Calculated properties

Within PBE+D3(BJ), WSTe in P3m1, No. 156 is found to have a lattice parameter a of 3.316 Å, a unit-cell parameter c of 25.88 Å, a calculated density of 9.255 g/cm3 and a mean NN distance of 2.547 Å. Li4HfCO6 in C2 (at 16 GPa) was studied in r2SCAN, where its lattice parameter a equals 9.033 Å, its cell length b equals 5.370 Å, its unit-cell parameter c equals 5.334 Å, its calculated density equals 4.869 g/cm3, its mean NN distance equals 1.636 Å and its average distance from the Hf site to its 5 nearest neighbors equals 1.998 Å. yttrium monoaluminate (YAlO3) in R-3c, No. 167 was studied in PBE, where its lattice parameter a equals 5.305 Å, its unit-cell parameter c equals 12.75 Å, its calculated density equals 5.254 g/cm3 and its mean NN distance equals 1.975 Å. In the lab, YAlO3 (Pnma) shows a density of 5.37 g/cm³ (298 K, Ce-activated). TaNb3As2P2 in Cm, No. 8 (+1.5% (010) biaxial strain) was studied in PBEsol, where its lattice parameter a equals 12.11 Å, its cell length b equals 3.329 Å, its unit-cell parameter c equals 6.856 Å, its calculated density equals 8.408 g/cm3, its mean NN distance equals 2.555 Å and its minimum first-shell distance around Nb equals 2.535 Å. nickel (Ni) in I4/mmm, No. 139 was studied in PBE, where its lattice parameter a equals 2.488 Å, its unit-cell parameter c equals 3.500 Å, its calculated density equals 8.997 g/cm3 and its mean NN distance equals 2.482 Å. In experiments on Ni (fcc, Fm-3m), the density is 8.9 g/cm³ (298 K). CoAgAl2 in P4/mmm, No. 123 (ferromagnetic order) was studied in PBEsol, where its lattice parameter a equals 2.858 Å, its unit-cell parameter c equals 6.696 Å, its calculated density equals 6.702 g/cm3 and its mean NN distance equals 2.544 Å. antiperovskite Cr3PtN (+1.2% (111) biaxial strain) was studied in PBE, where its lattice parameter a equals 3.857 Å, its calculated density equals 10.56 g/cm3, its mean NN distance equals 2.085 Å, its minimum first-shell distance around N equals 1.929 Å, its distance from N to its farthest first-shell neighbor equals 1.929 Å and its out-of-plane strain normal to (111) equals -0.891 %. Measurements on unstrained Cr3PtN (Pm-3m) find a = 3.879 Å (experimental column of Table 9.1). Within PBE, a two-dimensional crystal of VSnSe4 is found to have a lattice parameter a of 3.551 Å, a cell length b of 6.662 Å, a mean NN distance of 2.559 Å, a separation of the outermost nuclei along the surface normal of 3.133 Å, a minimum first-shell distance around Se of 2.509 Å and a distance from Se to its farthest first-shell neighbor of 2.750 Å. Within rev-vdW-DF2, FeNiSSe in Pmm2, No. 25 (+2% (001) biaxial strain) is found to have a lattice parameter a of 3.748 Å, a cell length b of 3.762 Å, a unit-cell parameter c of 4.988 Å, a calculated density of 5.327 g/cm3, a mean NN distance of 2.249 Å and a minimum first-shell distance around Fe of 2.214 Å. Within PBE, Pb2InNbO6 in P4/mmm is found to have a lattice parameter a of 4.132 Å, a unit-cell parameter c of 8.339 Å, a calculated density of 8.375 g/cm3 and a mean NN distance of 2.174 Å. Within PBE, In4Ga4P5As3 in Cm, No. 8 is found to have a lattice parameter a of 14.29 Å, a cell length b of 8.226 Å, a unit-cell parameter c of 7.142 Å, a calculated density of 4.709 g/cm3, a mean NN distance of 2.472 Å and a β (conventional cell) of 110.1 °. InTe in C2/m (-3% biaxial strain in the (001) plane) was studied in PBE+D3(BJ), where its lattice parameter a equals 12.02 Å, its cell length b equals 4.320 Å, its unit-cell parameter c equals 5.026 Å, its calculated density equals 6.551 g/cm3, its mean NN distance equals 2.847 Å and its minimum first-shell distance around Te equals 2.886 Å. As measured, unstrained InTe (tetragonal, I4/mcm) has a density of 6.29 g/cm³.